DFT results

Formula; Symmetry; System; Theory; Result; experiment
rhombohedral Ti3Si4C7; R3m, rhombohedral; Ge on the C site (site 3 of 7), dopant: Ge, 3.57%; r2SCAN meta-GGA; "length of lattice vector a 3.191 angstrom; lattice parameter c 56.15 angstrom; average bond length at the dopant site (4 nearest neighbors) 2.293 angstrom; relative variation of the volume per atom 2.590 %"; -
hexagonal Pt2B; P63/mmc, hexagonal; Ga on the Pt site, 1 out of 16; r2SCAN meta-GGA; "length of lattice vector a 2.973 angstrom; lattice parameter c 10.14 angstrom; average bond length at the dopant site (3 nearest neighbors) 2.547 angstrom; relative variation of the volume per atom 1.175 %"; -
tetragonal Ti4MnBi2; I4/mcm, tetragonal; -; DFT (PBEsol); "length of lattice vector a 10.39 angstrom; lattice parameter c 4.940 angstrom; calculated density 8.278 g/cm^3; average nearest-neighbor distance 2.600 angstrom; minimum nearest-neighbour distance 2.470 angstrom"; a = 10.495, c = 4.986 Å (tetragonal V4SiSb2-type, 300 K, powder X-ray diffraction)
triclinic Mg2Cd4Se5Te; P1, triclinic; -; r2SCAN meta-GGA; "length of lattice vector a 4.354 angstrom; b-axis lattice constant 7.545 angstrom; lattice parameter c 11.48 angstrom"; -
Ca3LaSn12; P4/mmm; -; r2SCAN meta-GGA; "length of lattice vector a 4.761 angstrom; lattice parameter c 18.94 angstrom"; -
trigonal BiSb2Te3; P-3m1, trigonal; -; r²SCAN+D3(BJ); "length of lattice vector a 4.344 angstrom; lattice parameter c 24.21 angstrom"; -
monoclinic In2PSb; Pm, monoclinic; Pb on the In site (site 4 of 6), 1 out of 12; r2SCAN meta-GGA; "length of lattice vector a 6.249 angstrom; b-axis lattice constant 4.408 angstrom; lattice parameter c 13.38 angstrom; average bond length at the dopant site (4 nearest neighbors) 2.857 angstrom; relative variation of the volume per atom 1.849 %"; -
sillimanite (Al2SiO5); -; Au on the Al site (4-fold site), 1 out of 8; HSE06 hybrid DFT; "length of lattice vector a 7.533 angstrom; b-axis lattice constant 5.792 angstrom; lattice parameter c 7.728 angstrom; average bond length at the dopant site (4 nearest neighbors) 2.036 angstrom; relative variation of the volume per atom 1.444 %"; -
hexagonal Bi2Si3O9; P63/m, hexagonal; Co on the Bi site, 1 out of 4; r2SCAN meta-GGA; "length of lattice vector a 6.831 angstrom; lattice parameter c 9.506 angstrom; average bond length at the dopant site (3 nearest neighbors) 1.806 angstrom; relative variation of the volume per atom -0.262 %"; -
tetragonal La3Al2O7; I4/mmm, tetragonal; Ce on the La site (9-fold site), 1 out of 12; DFT (PBEsol); "length of lattice vector a 3.754 angstrom; lattice parameter c 20.03 angstrom; average bond length at the dopant site (9 nearest neighbors) 2.619 angstrom; relative variation of the volume per atom -0.245 %"; -
CdSiP2; I-42d; Ge substituting for Si, 1 in 8; r2SCAN meta-GGA; "length of lattice vector a 5.706 angstrom; lattice parameter c 10.51 angstrom; average bond length at the dopant site (4 nearest neighbors) 2.328 angstrom; relative variation of the volume per atom 0.699 %"; -
rhombohedral TiCoPtAl; R3m, rhombohedral; -; r2SCAN meta-GGA; "length of lattice vector a 4.290 angstrom; lattice parameter c 10.50 angstrom"; -
hexagonal Pt2Sn3; P63/mmc, hexagonal; Ga on the Sn site (10-fold site), dopant: Ga, 4.17%; r2SCAN meta-GGA; "length of lattice vector a 4.348 angstrom; lattice parameter c 13.06 angstrom; average bond length at the dopant site (10 nearest neighbors) 2.990 angstrom; relative variation of the volume per atom -0.941 %"; -
Ba3FeNb2O9; P-3m1; -; r2SCAN meta-GGA; "length of lattice vector a 5.791 angstrom; lattice parameter c 7.068 angstrom"; -
monoclinic Cd2Hg2SeTe3; Pm, monoclinic; -; r2SCAN meta-GGA; "length of lattice vector a 7.901 angstrom; b-axis lattice constant 4.583 angstrom; lattice parameter c 7.923 angstrom; β angle of the conventional unit cell 109.4 degrees"; -
orthorhombic La2PtGe3; Pmm2, orthorhombic; -; r2SCAN meta-GGA; "length of lattice vector a 4.306 angstrom; b-axis lattice constant 4.423 angstrom; lattice parameter c 7.340 angstrom"; -
hexagonal Mn3Ni; P63/mmc, hexagonal; -; r2SCAN meta-GGA; "length of lattice vector a 4.927 angstrom; lattice parameter c 3.935 angstrom; calculated density 8.975 g/cm^3; average nearest-neighbor distance 2.392 angstrom; minimum nearest-neighbour distance 2.369 angstrom"; -
orthorhombic Ir2NiCu2Al5; Amm2, orthorhombic; -; r2SCAN meta-GGA; "length of lattice vector a 2.958 angstrom; b-axis lattice constant 4.184 angstrom; lattice parameter c 20.89 angstrom; calculated density 9.057 g/cm^3; average nearest-neighbor distance 2.531 angstrom; minimum nearest-neighbour distance 2.467 angstrom"; -
tetragonal TiRu5Al4; P4/mmm, tetragonal; -; r2SCAN meta-GGA; "length of lattice vector a 3.006 angstrom; lattice parameter c 14.95 angstrom"; -
monoclinic SrAl; C2/m, monoclinic; -; r2SCAN meta-GGA; "length of lattice vector a 7.801 angstrom; b-axis lattice constant 4.503 angstrom; lattice parameter c 8.854 angstrom; calculated density 2.560 g/cm^3; average nearest-neighbor distance 3.026 angstrom; average bond length from Al to its 3 closest atoms 2.600 angstrom"; SrAl (phase not stated): density 2.782 g/cm³ (X-ray density)
Zr3Fe; Cmcm; -; r2SCAN meta-GGA; "length of lattice vector a 3.248 angstrom; b-axis lattice constant 10.94 angstrom; lattice parameter c 8.982 angstrom; calculated density 6.861 g/cm^3; average nearest-neighbor distance 2.576 angstrom; minimum nearest-neighbour distance 2.564 angstrom"; a = 3.321, b = 10.966, c = 8.825 Å (diffraction, on the paper's own axes)
HfTi7Al2N6; P3m1; B substituting for N (site 1 of 6), 5.56% B; r2SCAN meta-GGA; "length of lattice vector a 3.018 angstrom; lattice parameter c 23.62 angstrom; average bond length at the dopant site (6 nearest neighbors) 2.139 angstrom; relative variation of the volume per atom 0.798 %"; -
tetragonal Ir4Cu; I4/m, tetragonal; Ag on the Ir site, dopant: Ag, 6.25%; r2SCAN meta-GGA; "length of lattice vector a 6.024 angstrom; lattice parameter c 3.823 angstrom; average bond length at the dopant site (12 nearest neighbors) 2.728 angstrom; relative variation of the volume per atom 0.855 %"; -
aluminum antimonide; -; -; r2SCAN meta-GGA; length of lattice vector a 6.178 angstrom; a = 6.14 Å (300 K)